Computed values

Formula & Symmetry & System & Method & Result & measured \\
\hline
tetragonal double perovskite Sr$_{2}$CaWO$_{6}$ & - & - & G0W0@r²SCAN & computed G0W0 band gap 5.10 eV & Sr2CaWO6 (double perovskite, P21/c): band gap 3.51 eV (powder, optical gap quoted from earlier work) \\
Ti$_{15}$OsS$_{32}$ & Cm & (001)-oriented surface & r2SCAN & γ$_{surf}$ 0.43 J/m^2 & - \\